Simulation summary

[SCAN+rVV10] PtMn in R-3m (remark: not the ground state; doubtful): density of electronic states g(E) within roughly 0.2 eV on either side of the Fermi level = 1.121 states/eV per atom, Fermi-surface average of vF = 3.653 10⁵ m/s
[PBEsol+SOC] KMnTe2 in I-4m2, tetragonal: density of electronic states g(E) within roughly 0.2 eV on either side of the Fermi level = 0.403 states/eV per atom, maximum local spin moment = 3.747 μ_B, max. abs. orbital moment on a single atom = 0.091 μ_B
[optB86b-vdW] RuPdSi2 in Pmc2_1, orthorhombic: density of electronic states g(E) within roughly 0.2 eV on either side of the Fermi level = 0.177 states/eV per atom
[LDA (VWN)] full-Heusler ScCo2Sn, biaxially strained by +3% in the (001) plane: density of electronic states g(E) within roughly 0.2 eV on either side of the Fermi level = 0.536 states/eV per atom, Fermi-surface average of vF = 3.179 10⁵ m/s, spin polarisation near the Fermi level = 49.42 %, maximum local spin moment = 0.615 μ_B; vs experiment: unstrained ScCo2Sn (Fm-3m): ordered moment 0.55 μB (for Co, magnetization at 5 K)
[LDA] Sr2CuO3 in Immm, orthorhombic, biaxially strained by +2.4% in the (001) plane: density of electronic states g(E) within roughly 0.2 eV on either side of the Fermi level = 0.116 states/eV per atom
[OFR2] ordered YTe0.5Se0.5 in P4mm, tetragonal, cell parameters taken from In2TeSe: density of electronic states g(E) within roughly 0.2 eV on either side of the Fermi level = 0.563 states/eV per atom, Fermi-surface average of vF = 5.125 10⁵ m/s
[r2SCAN] ScMnNiPt in F-43m, cubic, cell parameters taken from ScMnRhPt: density of electronic states g(E) within roughly 0.2 eV on either side of the Fermi level = 0.657 states/eV per atom, Fermi-surface average of vF = 4.974 10⁵ m/s, spin polarisation near the Fermi level = -25.82 %, maximum local spin moment = 4.227 μ_B
[PBEsol+SOC] CaPtCu2 in R3m, rhombohedral: density of electronic states g(E) within roughly 0.2 eV on either side of the Fermi level = 0.383 states/eV per atom
[LDA] Cu2CdSnSe2Te2 in Fmm2, orthorhombic: density of electronic states g(E) within roughly 0.2 eV on either side of the Fermi level = 0.083 states/eV per atom
[r2SCAN+SOC] NbZrCN in R3m, rhombohedral, cell parameters taken from VZrCN: density of electronic states g(E) within roughly 0.2 eV on either side of the Fermi level = 0.292 states/eV per atom
[HSE06] VRh in Cmmm: density of electronic states g(E) within roughly 0.2 eV on either side of the Fermi level = 0.228 states/eV per atom, Fermi-surface average of vF = 4.730 10⁵ m/s
[r2SCAN] MgZrIrRh in F-43m, cubic, cell parameters taken from MgTiIrRh: density of electronic states g(E) within roughly 0.2 eV on either side of the Fermi level = 0.172 states/eV per atom, Fermi-surface average of vF = 5.244 10⁵ m/s, direction-averaged Drude plasma frequency = 2.989 eV, direction-averaged resistivity scaling figure of merit (ρ0λ) = 35.41 10⁻¹⁶ Ω m²